Ba2CuIO2 (R-3m)
functional: r²SCAN+rVV10
magnetic moment: 0.00 μB/atom

F6K2Pt (P4_2/m)
functional: r²SCAN+rVV10
volume: 17.0 Å³/atom
measured: F6K2Pt (P-3m1): volume 14.81 Å³/atom (diffraction)